Computed values

[GGA-PBEsol] MnP-type CrP: volume = 11.8 Å³/atom [observed: volume 12.47 Å³/atom (diffraction)]
[GGA-PBEsol] TaN, (10-10)-oriented slab, about 8 Å thick, with W for the outermost Ta: mean distance to the nearest neighbour = 2.059 Å, height between the outermost atoms = 5.521 Å, distance from a replaced site to the nearest atom of the rest of the film = 2.033 Å
[GGA-PBEsol] monoclinic AlTi (C2/m), (010)-oriented surface, 10.2 Å film: mean distance to the nearest neighbour = 2.685 Å, distance between the film's outermost nuclei = 8.695 Å, shortest distance between two atoms = 2.624 Å
[GGA-PBEsol] Hg2ZnTe3 (P1): calculated gap between filled and empty levels = 0.018 eV